1. Ba2SnGeO6 (P4/mmm, tetragonal): optB86b-vdW (remark: doubtful: it includes the strain energy of another functional's geometry) formation energy -2.43 eV per atom
2. Cu2GeTe3 (Imm2): r2SCAN meta-GGA formation energy -0.13 eV per atom; vs experiment: Cu2GeTe3 (phase not stated): formation enthalpy = -92 kJ/mol (298 K, EMF)
3. antimony pentachloride (P63/mmc, hexagonal): rev-vdW-DF2 formation energy -0.77 eV per atom
4. Co6PdRu (Pmm2, orthorhombic): r2SCAN-L formation energy 0.14 eV per atom
5. CoPd3 (P4/nmm): PET-OMat-S (machine-learned potential) formation energy 0.01 eV per atom
6. Sb4Te3 (R-3m): LDA+SOC formation energy -0.08 eV per atom
7. Zn3Hg3Se5Te (C2/m, monoclinic): r2SCAN meta-GGA formation energy -0.24 eV per atom
8. ScFeSi (Pnma, orthorhombic): PET-OMat-S (machine-learned potential) formation energy -0.69 eV per atom
9. Zr2NiPd (Pmc21, orthorhombic): DFT (PBEsol) formation energy -0.55 eV per atom
10. Sb4S3 (R-3m): r2SCAN+rVV10 formation energy -0.19 eV per atom
11. Hf2InSi2 (Immm): r2SCAN meta-GGA formation energy -0.42 eV per atom
12. Sr2Bi2S7 (Imma, orthorhombic): DFT (PBEsol) formation energy -0.77 eV per atom
13. TaWFe4 (P-3m1): MACE-MPA-0 (machine-learned potential) formation energy -0.10 eV per atom
14. Cu2NiSn (P4/nmm): DFT (PBEsol) formation energy -0.07 eV per atom; vs experiment: Cu2NiSn (alloy, Fm-3m): formation enthalpy = -56.39 kJ/mol (298 K, tin solution drop calorimetry)
15. Ba2CoKN (P4/mmm, tetragonal): PET-OMat-S (machine-learned potential) formation energy 0.14 eV per atom
16. PbMn2F6 (P-31m, trigonal), spins ferromagnetic: r2SCAN meta-GGA formation energy -2.79 eV per atom
17. Y3Si5N9O (Pbcm, orthorhombic): r2SCAN meta-GGA formation energy -1.77 eV per atom
18. Ag2PuCl6 (C2/m, monoclinic): PET-OMat-S (machine-learned potential) formation energy -1.36 eV per atom
19. trigonal silver fulminate (AgNCO) (R-3): OFR2 (remark: doubtful: it includes the strain energy of another functional's geometry) formation energy 0.34 eV per atom
20. V4C2InSn (P-6m2, hexagonal): DFT-LDA (remark: doubtful: it includes the strain energy of another functional's geometry) formation energy -0.40 eV per atom
21. Ca4CuO5 (I4/m): DFT-LDA (remark: doubtful: it includes the strain energy of another functional's geometry) formation energy -2.86 eV per atom
22. ZrCdAl2 (P4/mmm, tetragonal): r2SCAN meta-GGA formation energy -0.40 eV per atom
23. Na3Nb2S11 (C2/c): PET-OMAD-S (machine-learned potential) formation energy -0.77 eV per atom
24. Cu2CdSiSe3Te (Cm): DFT (PBEsol) formation energy -0.30 eV per atom